compound	space group	case	method	remark	result	measured
Na5Ca2	I4/mmm	(107) surface	DFT-r2SCAN	-	work function 2.82 eV	-
LaTc2Si2	Imma	-	DFT-r2SCAN	-	resistivity at 300 K 47.7 μΩ cm	-
TmCuTe₂	P3m1	-	DFT-HSE06	4f levels left out	calculated band gap 1.24 eV	-
Ta₆Nb₅Rh	Immm	-	DFT-r2SCAN	-	formation energy -0.12 eV per atom	-
AgRhTe4	P21/c	-	DFT-r2SCAN	-	volume 25.6 Å³ per atom	-
Y₆P₅	C2/m	-	DFT-r2SCAN	-	density 4.24 g/cm³; energy above competing phases -7 meV/atom; cohesive energy 5.50 eV/atom; states at Fermi level 0.24 per eV per atom	-
Ca₂HfO₄	Pbca	temperature: 300	Boltzmann equation in r²SCAN	-	mean lattice thermal conductivity at 300 K by the Boltzmann equation in r2SCAN 5.17 W/(m K); lattice thermal conductivity in r2SCAN at 300 K in the worst direction 4.60 W/(m K); ratio of the best direction's lattice thermal conductivity to the worst's at 300 K by the Boltzmann equation in r2SCAN 1.27; mean width of the phonons, as a share of their frequency, at 300 K by the Boltzmann equation in r2SCAN 2.07 %; share of the lattice thermal conductivity that is tunnelling between modes at 300 K by the Boltzmann equation in r2SCAN 10.95 %	-
(112̄0) ordered In₀.₅Ga₀.₅As₀.₅P₀.₅ surface	R3m	-	DFT-r2SCAN	-	surface energy 0.55 J/m²	-
TbCrGeO₅	Pbam	gap: own, wavelength: 589, thickness: 500	r²SCAN+U with independent particles and r²SCAN+U's gap, where absorption reaches 1 per μm	by direct transitions alone, 0.27 eV above the indirect gap	photon energy at which absorption reaches 1 per μm 3.70 eV	-
RbScO₂	P6₃/mmc	-	DFT-r2SCAN	-	volume 14.6 Å³ per atom	volume = 14.63 Å³/atom (diffraction)
Mg₂VN₃	Cmc2₁	-	DFT-HSE06	-	calculated band gap 3.04 eV	-
LiBaGe₂	Pnma	-	Meep, on r²SCAN	-	wire-grid extinction ratio at 365 nm 27.2 dB; wire-grid transmittance at 365 nm 65 %	-
HgP₂	P3̄m1	-	r²SCAN, on the structure from r²SCAN+D4, of the electrons alone, at long wavelengths	-	refractive index in r2SCAN 4.245; birefringence in r2SCAN 1.097	-
(105) tetragonal SrBi₂Nb₂O₉ surface	-	-	DFT-r2SCAN	-	ionization potential 6.56 eV	-
Ba₃Sr₄O₇	Immm	-	HSE06, of the electrons alone, at long wavelengths	-	birefringence 0.005; refractive index 1.877	-
Bi6ZrO12	P1	-	r²SCAN, without spin-orbit coupling, over all directions	-	mean electron effective mass 1.89 electron masses	-